First-principles data

Ga2 S1 Se1 Te1, 2D sheet by DFT (LDA) -> mean density of states in a window of roughly ±0.2 eV centred on E$_{F}$ 0.256 states/eV per atom
cubic Cu$_{3}$Fe (Fm$\bar{3}$m) by DFT-PBE -> mean density of states in a window of roughly ±0.2 eV centred on E$_{F}$ 0.575 states/eV per atom, mean magnitude of the group velocity on the Fermi surface 4.365 10⁵ m/s, spin polarization near E$_{F}$ -46.14 %, maximum spin magnetic moment on a single atom 2.774 μ_B
monoclinic CuZr$_{2}$ (C2/m), under biaxial strain of -1.2% in the (010) plane by r²SCAN+rVV10 -> mean density of states in a window of roughly ±0.2 eV centred on E$_{F}$ 0.918 states/eV per atom
α-Cr by r²SCAN+rVV10 (remark: doubtful) -> mean density of states in a window of roughly ±0.2 eV centred on E$_{F}$ 0.609 states/eV per atom, mean magnitude of the group velocity on the Fermi surface 5.740 10⁵ m/s, Drude ħω_p (rms average over x, y and z) 7.267 eV, direction-averaged ρλ 6.017 10⁻¹⁶ Ω m²
Ge2SbGaTe5 (P3m1), +1.5% biaxial strain in the (0001) plane by LDA+SOC (remark: doubtful) -> mean density of states in a window of roughly ±0.2 eV centred on E$_{F}$ 0.291 states/eV per atom
gray antimony (Sb), ε$_{biax}$ = +2.25% in the (0001) plane, all other strains zero by WC (remark: doubtful) -> mean density of states in a window of roughly ±0.2 eV centred on E$_{F}$ 0.062 states/eV per atom
monoclinic Mo$_{3}$N$_{4}$W (C2/m), -3% [010] uniaxial strain by DFT-PBEsol -> mean density of states in a window of roughly ±0.2 eV centred on E$_{F}$ 0.453 states/eV per atom, E$_{strained}$ − E$_{unstrained}$ 15.60 meV per atom, uniaxial normal stress (compression negative) -16.62 GPa
AuC6 (P6/mmm) by GFN1-xTB (tight binding) (remark: doubtful: it relaxed to a cell whose proportions differ from the given one's by over 8%) -> mean density of states in a window of roughly ±0.2 eV centred on E$_{F}$ 0.271 states/eV per atom
Bi4P3Cl3 (C2/m), -0.75% biaxial strain in the (001) plane by DFT (LDA) -> mean density of states in a window of roughly ±0.2 eV centred on E$_{F}$ 0.311 states/eV per atom
rhombohedral PbTe$_{2}$Zn (R$\bar{3}$m) by WC -> mean density of states in a window of roughly ±0.2 eV centred on E$_{F}$ 0.194 states/eV per atom, mean magnitude of the group velocity on the Fermi surface 5.655 10⁵ m/s
cubic GdPt$_{3}$ (Pm$\bar{3}$m) by WC -> mean density of states in a window of roughly ±0.2 eV centred on E$_{F}$ 0.666 states/eV per atom, mean magnitude of the group velocity on the Fermi surface 4.176 10⁵ m/s, spin polarization near E$_{F}$ -2.70 %, maximum spin magnetic moment on a single atom 6.935 μ_B
L12 ScAl3 (Pm-3m), at 12 GPa by DFT-r2SCAN -> mean density of states in a window of roughly ±0.2 eV centred on E$_{F}$ 0.263 states/eV per atom, mean magnitude of the group velocity on the Fermi surface 8.640 10⁵ m/s
cubic B$_{6}$Nd (Pm$\bar{3}$m) by DFT-PBE (remark: not the ground state) -> mean density of states in a window of roughly ±0.2 eV centred on E$_{F}$ 1.993 states/eV per atom, spin polarization near E$_{F}$ 96.34 %, maximum spin magnetic moment on a single atom 3.164 μ_B [observed: ordered moment = 1.74 μB (for Nd, roughly)]
rhombohedral CNTi$_{2}$ (R$\bar{3}$m), lattice parameters set to Hf$_{2}$CN values by DFT-PBE -> mean density of states in a window of roughly ±0.2 eV centred on E$_{F}$ 0.452 states/eV per atom, mean magnitude of the group velocity on the Fermi surface 4.604 10⁵ m/s
B1 InN by revPBE -> mean density of states in a window of roughly ±0.2 eV centred on E$_{F}$ 0.015 states/eV per atom
hexagonal MoSe$_{4}$Ta (P$\bar{6}$m2), +3% strain along the [11$\bar{2}$0] axis, no transverse cell relaxation by rev-vdW-DF2 -> mean density of states in a window of roughly ±0.2 eV centred on E$_{F}$ 0.441 states/eV per atom
hcp La, under biaxial strain of +1.6% in the (0001) plane by PBEsol+SOC -> mean density of states in a window of roughly ±0.2 eV centred on E$_{F}$ 2.027 states/eV per atom, mean magnitude of the group velocity on the Fermi surface 3.222 10⁵ m/s
tetragonal O$_{5}$VW (I4mm) by DFT-r2SCAN -> mean density of states in a window of roughly ±0.2 eV centred on E$_{F}$ 0.322 states/eV per atom
orthorhombic NiSn (Pnma) by BLYP -> mean density of states in a window of roughly ±0.2 eV centred on E$_{F}$ 0.279 states/eV per atom
Te$_{2}$Zr, 2D form, lattice parameters set to TiTe$_{2}$ values by DFT-r2SCAN -> mean density of states in a window of roughly ±0.2 eV centred on E$_{F}$ 0.331 states/eV per atom
rock-salt CMo by DFT-PBEsol -> mean density of states in a window of roughly ±0.2 eV centred on E$_{F}$ 0.616 states/eV per atom, mean magnitude of the group velocity on the Fermi surface 6.029 10⁵ m/s, modulus of rigidity (Hill average) 173.2 GPa, modulus of elasticity (Hill average) 448.1 GPa, C$_{11}$ 729.0 GPa, C$_{12}$ 178.8 GPa
Ge2V2Te5 (P-3m1) by rSCAN -> mean density of states in a window of roughly ±0.2 eV centred on E$_{F}$ 0.650 states/eV per atom, spin polarization near E$_{F}$ 90.88 %, maximum spin magnetic moment on a single atom 2.286 μ_B
monoclinic CN$_{2}$Ta$_{2}$W (Pm) by DFT (LDA) -> mean density of states in a window of roughly ±0.2 eV centred on E$_{F}$ 0.146 states/eV per atom
tetragonal CdHgO$_{2}$ (P4/mmm), under biaxial strain of +2.4% in the (001) plane by DFT-PBE -> mean density of states in a window of roughly ±0.2 eV centred on E$_{F}$ 0.145 states/eV per atom, E$_{strained}$ − E$_{unstrained}$ 4.398 meV per atom, avg. in-plane stress (+ = tension) 2.125 GPa, mean magnitude of the group velocity on the Fermi surface 3.778 10⁵ m/s